Computed values

MACE-MPA-0 (machine-learned potential) run on MgSnZn4O6 (P3m1) finished: atomic volume = 13.3 Å³/atom
rev-vdW-DF2 run on scandium iodide (#162) finished: atomic volume = 38.1 Å³/atom
PBE run on Ba3 O9 Ta1 Ti2 (#123) finished: atomic volume = 13.4 Å³/atom
MACE-MPA-0 (machine-learned potential) run on Li8ZrO6 (R-3) finished: atomic volume = 9.2 Å³/atom
MACE-MPA-0 (machine-learned potential) run on C2 N4 Si1 (#9) finished: atomic volume = 7.7 Å³/atom
PBE run on Sn3Ge2SiN8 (Pm), +0.75% uniaxial strain along [100] finished: atomic volume = 14.2 Å³/atom
MACE-MPA-0 (machine-learned potential) run on Co3 Mn1 (#123) finished: atomic volume = 11.5 Å³/atom
MACE-MPA-0 (machine-learned potential) run on N2 Ti1 W1 (#187) finished: atomic volume = 9.8 Å³/atom
PBEsol run on Cr1 P4 Ta2 W1 (#156) finished: atomic volume = 14.3 Å³/atom
GFN1-xTB (tight binding) run on TiV2MoN4 (P-3m1), P-3m1 order with 18% unlike pairs finished: atomic volume = 9.0 Å³/atom
PBE run on 2H-ScCuO2 (#194), under biaxial strain of -1.6% in the (0001) plane finished: atomic volume = 12.8 Å³/atom; vs expt.: unstrained ScCuO2 (P63/mmc): volume = 12.78 Å³/atom (200 K, diffraction)
PBEsol run on N2 Nb1 V1 (#187) finished: atomic volume = 9.6 Å³/atom
LDA run on As3 Ga2 In1 (#6), Pm-ordered, unlike-pair fraction 44% finished: atomic volume = 24.0 Å³/atom
GFN1-xTB (tight binding) run on Bi2 Se1 (#164) (remark: doubtful: it relaxed to a cell whose proportions differ from the given one's by over 8%) finished: atomic volume = 28.5 Å³/atom
rev-vdW-DF2 run on ordered Ti0.5Zr0.5Te2 (#10), uniaxial strain ε = -2.4% along [010] finished: atomic volume = 27.8 Å³/atom
MACE-MPA-0 (machine-learned potential) run on Bi2 O6 Zn1 (#31), uniaxial strain ε = +2.4% along [010] (remark: doubtful) finished: atomic volume = 14.4 Å³/atom